Simulation summary

## rhombohedral ordered Ge0.5Si0.5O2 in R-3m, #166
AM05 results
remark: doubtful: it includes the strain energy of another functional's geometry
formation energy: -2.09 eV/atom

## tetragonal Ta4BC in P4/mcc, #124
PET-OMAD-S (machine-learned potential) results
formation energy: -0.40 eV/atom

## PbCdTe2 in Pmn21
DFT-r2SCAN results
remark: doubtful: it includes the strain energy of another functional's geometry
formation energy: -0.41 eV/atom

## tetragonal LuTiAl2O6 in P4/mmm, #123
SevenNet-0 (machine-learned potential) results
formation energy: -2.74 eV/atom

## orthorhombic ordered InCl0.5I0.5 in Amm2, #38
DFT (LDA) results
formation energy: -0.81 eV/atom

## orthorhombic HfWSi4 in Amm2, #38
PET-OMat-S (machine-learned potential) results
formation energy: -0.22 eV/atom

## monoclinic ordered Sn0.5Ge0.25Si0.25O2 in C2/m, #12
LAK results
formation energy: -2.11 eV/atom

## trigonal Mg3P2 in P-3m1, #164
DFT-r2SCAN results
formation energy: -0.78 eV/atom
lab value: Mg3P2 (Ia-3): formation enthalpy = -464.6 kJ/mol (298 K, relative to white phosphorus)

## rhombohedral ScLaInAlO6 in R3, #146
DFT-PBE results
remark: doubtful: it includes the strain energy of another functional's geometry
formation energy: -2.77 eV/atom

## orthorhombic Nb3VO8 in C222, #21
DFT-PBE results
remark: doubtful: it includes the strain energy of another functional's geometry
formation energy: -2.42 eV/atom

## hexagonal LuS in P6_3mc, #186
PET-OMAD-S (machine-learned potential) results
formation energy: -1.49 eV/atom
lab value: LuS (Fm-3m): formation enthalpy = -416.6 kJ/mol (powder, 298 K, Knudsen effusion mass spectrometry with Gibbs-Duhem integration)

## tetragonal NaAl2NbO6 in P4mm, #99
DFT (LDA) results
remark: doubtful: it relaxed to a cell whose proportions differ from the given one's by over 8%
formation energy: -2.61 eV/atom

## tetragonal TmMnP2 in P4/nmm, #129
DFT-PBE results
formation energy: -0.97 eV/atom

## orthorhombic TiTaAl6 in Cmmm, #65
DFT-PBEsol results
formation energy: -0.37 eV/atom

## WVO4 in Cmmm
DFT-r2SCAN results
remark: doubtful: it includes the strain energy of another functional's geometry
formation energy: -2.42 eV/atom

## tetragonal ordered Hf0.25Zr0.75O2 in P-4m2, #115
DFT-PBE results
formation energy: -3.42 eV/atom

## orthorhombic NiCu in Fdd2, #43
LAK results
remark: doubtful: it includes the strain energy of another functional's geometry
formation energy: 0.12 eV/atom

## orthorhombic TiTaNb5Ru7 in Amm2, #38
DFT (LDA) results
remark: doubtful: it includes the strain energy of another functional's geometry
formation energy: -0.25 eV/atom

## rhombohedral Cs2LiScCl6 in R-3m, #166
SevenNet-l3i5 (machine-learned potential) results
formation energy: -2.11 eV/atom

## monoclinic HfMn3Fe3Ge6 in P2, #3
DFT-PBEsol results
formation energy: -0.34 eV/atom

## orthorhombic Cu3Co in Cmmm, #65
SevenNet-l3i5 (machine-learned potential) results
formation energy: 0.07 eV/atom

## trigonal Pt4IrAl3 in P3m1, #156
DFT-PBE results
remark: doubtful: it includes the strain energy of another functional's geometry
formation energy: -0.61 eV/atom

## tetragonal SnMgO2 in P4mm, #99
PBE+D3(BJ) results
formation energy: -1.81 eV/atom

## rhombohedral Mg3AlGaO6 in R3m, #160
DFT-PBEsol results
formation energy: -2.56 eV/atom

## monoclinic Rb3Bi2 in C2/c, #15
DFT-PBE results
formation energy: -0.33 eV/atom

## orthorhombic Sn2BiTaO6 in Amm2, #38
DFT-PBEsol results
formation energy: -1.74 eV/atom

## hexagonal InAl3C3 in P-6m2, #187
PW91 results
remark: doubtful: it includes the strain energy of another functional's geometry
formation energy: 0.26 eV/atom

## monoclinic AuHgPbSb2 in Cm, #8
DFT-PBEsol results
formation energy: 0.04 eV/atom

## tetragonal YSc2InN4 in P4mm, #99
DFT-PBEsol results
remark: doubtful: it includes the strain energy of another functional's geometry
formation energy: -1.40 eV/atom

## orthorhombic SnZrNb2O8 in Pmm2, #25
SevenNet-0 (machine-learned potential) results
formation energy: -2.38 eV/atom

## tetragonal ordered Hf0.5Zr0.5N in P4/mmm, #123
DFT-PBEsol results
formation energy: -1.97 eV/atom

## rhombohedral In4Ga3As7 in R3m, #160
DFT-PBE results
formation energy: -0.26 eV/atom